PBEsol+DMFT predicts that a (0 0 1)-oriented Hf2V2C3 surface [C2/m] (10.0 Å thick film) has a calculated electronic band gap of 0.00 eV.
HISS predicts that a sheet of C3NH5Br [P-1] (2 layers) has a calculated electronic band gap of 5.42 eV.
r2SCAN meta-GGA predicts that a (0 1 0)-oriented Ta3O7F surface [Cmmm] (10.7 Å thick film) has a calculated electronic band gap of 2.80 eV.
HISS predicts that a (10-10)-oriented RhIn2 surface [P-62m] (19.2 Å thick film) has a calculated electronic band gap of 0.00 eV.
AM05 predicts that ordered Ag2Al0.5Ga0.5 [Pmc21] has a calculated electronic band gap of 0.00 eV.
DFT-LDA gives the (110) surface of Mn3Pt2Ni5 [Pmmm] (8.4 Å film) a calculated electronic band gap of 0.00 eV.
HISS gives a (1 0 0)-oriented YScAg4 surface [Cmmm] (7.6 Å thick film) a calculated electronic band gap of 0.00 eV.
PBE0 gives ZrSOI2 [P-1] a calculated electronic band gap of 3.70 eV.
HSE06 hybrid DFT gives the (11-20) surface of PbCd2STe2 [P3m1] (11.7 Å film) a calculated electronic band gap of 2.22 eV.
HSE06 hybrid DFT predicts that a (1 0 0)-oriented In3AsSb2 surface [C2/m] (9.1 Å thick film) has a calculated electronic band gap of 0.00 eV.
Experimentally, CsAgSe4 (P212121) has a band gap of 1.63 eV (optical diffuse reflectance). r2SCAN meta-GGA predicts that CsAgSe4 [P212121] has a calculated electronic band gap of 1.52 eV.
r2SCAN+rVV10 predicts that HfZr7Au8In4 [Amm2] has a calculated electronic band gap of 0.00 eV.
HSE06 hybrid DFT gives a (1 0 0)-oriented Nb8Mn surface [I4/mmm] (14.5 Å thick film) a calculated electronic band gap of 0.00 eV.
r2SCAN meta-GGA predicts that Hf3AuCu2Zn3 [P-62m] has a calculated electronic band gap of 0.00 eV.
PBE0@PBE predicts that a 2D sheet of ordered InSe0.25S0.75 has a calculated electronic band gap of 3.16 eV.
HSE06 hybrid DFT predicts that CoCuP [P4/nmm] has a calculated electronic band gap of 0.00 eV.
HSEsol gives Mg2Ag3In [Cmmm] a calculated electronic band gap of 0.00 eV.
HSE06 hybrid DFT gives a (1 0 0)-oriented Hf2Ni2Sn surface [P42/mnm] (3.5 Å thick film) a calculated electronic band gap of 0.00 eV.
r2SCAN-L predicts that PtAg3HgCu3 [Pmmm] has a calculated electronic band gap of 0.00 eV.
DFT (PBEsol) predicts that a (0 0 1)-oriented Mn5Co6Si surface [Immm] (17.8 Å thick film) has a calculated electronic band gap of 0.00 eV.
HSE06 hybrid DFT predicts that a (001)-cut slab of LaRhAl2 (~11 Å thick, indexed on the ordered crystal's axes) has a calculated electronic band gap of 0.00 eV.
HSE06 hybrid DFT predicts that Ta2WSn [Ama2] has a calculated electronic band gap of 0.00 eV.
r2SCAN+SOC gives LiAuP2 [C2/m] a calculated electronic band gap of 0.40 eV.
DFT-LDA gives MgLa2O4 [Cmce] a calculated electronic band gap of 3.27 eV.